Simulation summary

V2Al (space group I4/mmm, no. 139), cell parameters taken from Nb2Al / GGA-PBEsol / compression modulus 55 GPa
AlNi (space group C2/m) / r²SCAN / volume 13 Å^3/atom; vs measured: AlNi (Pm-3m): volume = 11.96 Å³/atom (diffraction)
MgZn5Se2Te4 (space group P3m1), +2.25% uniaxial strain along [1-100], other dimensions held / r²SCAN / calculated energy gap 1.2 eV
Mn4Ni3Al (space group Immm, no. 71) / MACE-MPA-0 (machine-learned potential) (remark: doubtful: it relaxed to a cell whose proportions differ from the given one's by over 8%) / formation energy from the elements -0.2 eV atom⁻¹
wurtzite MnS, pressurized to 4.5 GPa / WC (remark: not the ground state; doubtful: differences from other cells or methods may come from unequal k-meshes, smearings or other settings) / maximum spin magnetic moment on a single atom 3.855 μB / E_MCA (positive: easy axis, negative: easy plane) 0.015 meV per atom / E_MCA/V (easy axis positive) 0.125 MJ/m³ / m_L (most magnetic element) 0.022 μB; vs measured: MnS (wurtzite, P63mc) at ambient pressure: ordered moment = 5 μB (for Mn)
Mg3TeSe2 (space group Immm, no. 71) / OFR2 / calculated energy gap 1.1 eV
Ba2Mo2CO5 (space group P4/mmm) / HSE / calculated energy gap 0.0 eV
MgNiSn2O6 (space group R3, no. 146), AFM stacking of FM (0001) layers / HSE / calculated energy gap 3.8 eV
Ag2CuSnS4 (space group I-42m, no. 121) / GGA-PBEsol / volume 21 Å^3/atom
BaCu3O4 (space group Cmmm, no. 65), uniaxially strained by +0.75% along [001] / DFT-LDA (remark: doubtful) / net spin moment 0.0 Bohr magnetons per atom
KAg2PCl6 (space group R3, no. 146), under biaxial strain of +2% in the (0001) plane / GGA-PBEsol (remark: doubtful) / directional harmonic mean hole mass ⟨1/m_h*⟩⁻¹ 2.485 m₀
LaRuSn (space group P4/nmm, no. 129) / GGA-PBEsol / formation energy from the elements -0.5 eV atom⁻¹
C28H14Cl2N4 (space group P-1, no. 2) / r2SCAN+D3(BJ) (remark: without LO-TO splitting) / highest Γ-point phonon frequency 3205 1/cm
Ba2Fe2O5 (space group P4/mmm, no. 123), 90° spiral magnetic order / GGA-PBEsol / maximum spin magnetic moment on a single atom 3.165 μB; vs measured: BaFeO2.5 (monoclinic vacancy-ordered perovskite, P21/c): ordered moment = 3.8 μB (for Fe, 300 K, neutron powder diffraction)
PtNiCu2Al6 (space group P3m1), +1% biaxial strain in the (0001) plane / AM05 / calculated energy gap 0.0 eV
CsKInBi (space group R3m, no. 160) / GGA-PBEsol / formation energy from the elements -0.2 eV atom⁻¹
C2H6Zn (space group P2_1/c, no. 14) / HSE06+BSE / binding energy E_bind of the lowest momentum-direct exciton 1.417 eV / optical gap (lowest bright exciton) 4.335 eV / n(589 nm) with excitonic effects 1.852
Sc6SnTe4S (space group C2/m, no. 12) / r²SCAN / volume 24 Å^3/atom
VZnCd2In3 (space group C2/m, no. 12) / GGA-PBEsol (remark: without LO-TO splitting) / highest Γ-point phonon frequency 217 1/cm
SrCd5P4 (space group P-3m1) / r²SCAN / formation energy from the elements -0.4 eV atom⁻¹
Cu2Al3 (space group P-3m1, no. 164), +1.6% (10-10) biaxial strain, out-of-plane dimension fixed / HSE / density of electronic states g(E) within roughly 0.2 eV on either side of the Fermi level 0.203 states/eV per atom
chalcopyrite CdGeAs2 / MACE-MPA-0 (machine-learned potential) / C44 25.18 GPa / Poisson's ratio (Voigt–Reuss–Hill average) 0.342 / longitudinal sound velocity v_l (polycrystalline) 3.884 km/s / shear sound speed (polycrystalline) 1.905 km/s / Debye temperature from elastic constants 214.1 K; vs measured: C44 = 42.1 GPa (chalcopyrite, single crystal, 290 K, ultrasonic wave velocity), Poisson's ratio = 0.32, longitudinal speed of sound = 3.78 km/s, Debye temperature = 240.9 K (chalcopyrite, calorimetric, extrapolated to 0 K)
KNiGaF6 (space group P312), spins parallel / GGA-PBEsol / a 5.201 Å / unit-cell parameter c 5.713 Å / ρ 3.492 g cm⁻³ / average nearest-neighbour interatomic distance 2.005 Å
Cd2HgZnSe4 (space group Imm2, no. 44) / PET-OMat-S (machine-learned potential) / compression modulus 45 GPa